At the r2SCAN+rVV10 level, trigonal Sc2C in P-3m1 (non-spin-polarized) shows a cell volume per atom of 17.9 Å³/atom.

According to DFT-r2SCAN, hexagonal AuZn in P6_3/mmc has a cell volume per atom of 18.4 Å³/atom. When AuZn (Pm-3m) is measured, the volume is 15.58 Å³/atom (diffraction).

According to DFT-r2SCAN, CrSi2-type WAl2 has a cell volume per atom of 15.2 Å³/atom.

At the DFT-r2SCAN level, YSi3 in I4/mmm shows a cell volume per atom of 17.7 Å³/atom.